At the MACE-MPA-0 (machine-learned potential) level, substitutional Ag on the Si site (AgSi) (site 1 of 3) in orthorhombic ordered Sn0.25Si0.75O2 in Pmmm, #47 (substitution level 1/9) shows an energy of substitution of 9.89 eV.

According to SevenNet-0 (machine-learned potential), substitutional Cd on the Cu site (CdCu) in rhombohedral Cu1 In1 S1 Te1 in R3m, #160 (substitution level 1/7) has an energy of substitution of -0.66 eV.

According to DFT (PBE), tetragonal Cd1 Hg2 Te4 Zn1 in I-42m, #121 has a Hill shear modulus of 17.17 GPa, an E_Hill of 45.40 GPa, a highest zone-center phonon frequency of the computed cell of 183.1 cm^-1, a mixing enthalpy with respect to P-4m2 HgZnTe2 and P-4m2 HgCdTe2 of -0.475 meV per atom, a Poisson's ratio (Voigt–Reuss–Hill average) of 0.322 and a longitudinal sound velocity vl (polycrystalline) of 3.134 km/s.

At the DFT (PBEsol) level, KNaMn2Fe2As4 in Cmm2 shows a total magnetic moment per atom of 0.56 μB per atom.

According to DFT (PBE), L12 FePd3 has a total magnetic moment per atom of 1.08 μB per atom. When FePd3 (Pm-3m) is measured, the saturation moment per atom is 1.1 μB (magnetic induction).

At the optB88-vdW level, monoclinic Pd1 Pt1 Se2 Te2 in Pm, #6 shows a volume per atom of 23.7 Å^3/atom.

At the DFT (PBEsol) level, monoclinic ordered Si0.5Ge0.5O2 in P21, #4 shows a shortest interatomic contact of 1.609 Å.

At the DFT (PBE) level, tetragonal Ga1 In1 N4 Sc2 in I4/mmm, #139 shows a formation enthalpy of -0.80 eV per atom.

According to DFT-LDA, the (11-20) surface of InGaAsSb in R3m (6.6 Å film) has a valence band maximum below the vacuum level of 4.91 eV.

According to PBE+U, olivine lithium iron(II) arsenate (remark: not the ground state) has a maximum local spin moment of 3.740 μ_B.

At the r2SCAN meta-GGA level, substitutional P on the S site (PS) in trigonal PtS2 (platinum disulphide) in P-3m1, #164 (doped at 1 in 18, biaxially strained by -0.8% in the (0001) plane) (remark: doubtful: it includes the strain energy of another functional's geometry) shows an energy of substitution of 0.71 eV.

At the r2SCAN meta-GGA level, the (100) surface of PdNiGe2 in Pmn21 (7.0 Å film) shows an electron work function of 4.60 eV.